Computed values

At the a hybrid's calculation of manganese's light (HSE06 ΔSCF on r2SCAN+U's structure, scaled to measurement) level, CaAl2O4 (P21/m) shows an energy of Mn²⁺'s emission of 1.813 eV.

According to HSE06, Ag1 Ga1 O4 Zn2 (No. 121) has a calculated band gap of 1.65 eV.